Task: estimate the MACE-MPA-0+D3(BJ) (machine-learned potential) result for SrPbTi2O6 (space group P4/mmm) (-2% (001) biaxial strain).
Answer: volume 11.9 Å³/atom

Q: What does r2SCAN+rVV10 give for Rb2Te (space group P63/mmc)?
A: The volume is 41.5 Å³/atom.

Q: What does DFT (PBE) give for K2ZnZrO4 (space group F-43m)?
A: The hole mass (harmonic mean over directions) is 3.247 m_e.

Q: What does DFT (PBEsol) give for ZrGeO4 (space group P4/nbm) (remark: without LO-TO splitting)?
A: The top optical phonon is 776 cm-1.
Experiment gives ZrGeO4 (I41/a) a highest zone-centre phonon of 802 cm⁻¹ (powder, Raman spectroscopy).

Task: estimate the HSE03 result for Sr3AsCl3 (space group Pm-3m) (on the lattice of Sr3PCl3).
Answer: calculated band gap 2.03 eV

Q: What does DFT (PBEsol) give for a sheet of InTe (indium monotelluride)?
A: The electron affinity is 3.80 eV.

Task: estimate the AM05 result for B1 scandium nitride (lattice parameters set to HfN values).
Answer: Poisson's ratio (Hill average) 0.187, longitudinal speed of sound in a polycrystal 9.842 km/s, transverse speed of sound in a polycrystal 6.105 km/s and elastic Debye temperature 893.7 K
In experiments on unstrained ScN (Fm-3m), the Debye temperature is 721 K.

Q: What does GFN1-xTB (tight binding) give for ordered W0.5Mo0.5S2 (space group P-6m2) (under 4 GPa)?
A: The volume is 16.3 Å³/atom.

Task: estimate the PBE+U result for PbFe2TiO6 (space group R3) (+1% biaxial strain in the (0001) plane, other dimensions held).
Answer: largest spin moment on one atom 4.122 μB

Task: estimate the DFT (PBEsol) result for Li4YNbN4 (space group P2/m).
Answer: energy of formation -1.06 eV/atom

Q: What does DFT (PBE) give for δ-hafnium nitride?
A: The density of states within about 0.2 eV of the Fermi level is 0.299 states/eV per atom and the mean Fermi velocity is 11.07 10⁵ m/s.

Q: What does DFT (PBE) give for FeNi7 (space group Fm-3m)?
A: The density of states within about 0.2 eV of the Fermi level is 1.234 states/eV per atom, the spin polarisation near the Fermi level is -75.95 % and the largest spin moment on one atom is 2.886 μB.

Q: What does DFT (PBEsol) give for HfGeW2O10 (space group Pmm2) (-2% (001) biaxial strain)?
A: The lattice constant a is 3.659 Å, the lattice constant b is 7.226 Å, the lattice constant c is 6.444 Å, the density is 7.589 g/cm³, the mean distance to the nearest neighbour is 1.836 Å and the shortest distance from Ge to its first shell of neighbours is 1.772 Å.

Task: estimate the DFT (PBEsol) result for Ta3CP2 (space group Amm2).
Answer: energy of formation -0.26 eV/atom

Q: What does DFT-LDA give for SiC7 (space group P-43m)?
A: The bulk modulus is 362 GPa.

Q: What does DFT (PBEsol) give for AgNbO3 (silver niobate) (space group Cmcm) (-1% strain applied along the [001] axis)?
A: The calculated band gap is 0.86 eV.
In the lab, unstrained AgNbO3 (phase not stated) shows a band gap of 2.9 eV.

Q: What does PET-OMat-S+D3(BJ) (machine-learned potential) give for AgCoO2 (space group R-3m) (+3% shear strain between [0001] and [11-20])?
A: The lowest optical phonon at the zone centre (negative if imaginary) is 93.25 cm⁻¹.

Task: estimate the DFT (PBEsol) result for PbAlS2F (space group P4/mmm) (+6.75% shear, axes [001] and [100]).
Answer: energy relative to the unstrained cell 13.16 meV/atom and shear stress 3.641 GPa

Q: What does PBE+U give for Eu2GeSe4 (space group P21)?
A: The volume is 29.4 Å³/atom.
Experiment gives it a volume of 28.02 Å³/atom (diffraction).

Task: estimate the SevenNet-0 (machine-learned potential) result for Co3PbC (space group Pm-3m).
Answer: bulk modulus 154 GPa

Q: What does PET-OMat-S (machine-learned potential) give for Mg2Co3Ni3C2 (space group Pmmm)?
A: The bulk modulus is 185 GPa.

Q: What does DFT-LDA give for TaWN2 (space group P-6m2)?
A: The density of states within about 0.2 eV of the Fermi level is 0.399 states/eV per atom and the mean Fermi velocity is 5.637 10⁵ m/s.

Task: estimate the PBE+D3(BJ) result for Ti2N2FBr (space group Pmm2) (remark: without LO-TO splitting).
Answer: top optical phonon 639 cm-1

Q: What does GW (G0W0 from PBE) give for ordered In1.5Ga0.5S3 (space group R3)?
A: The calculated band gap is 0.96 eV.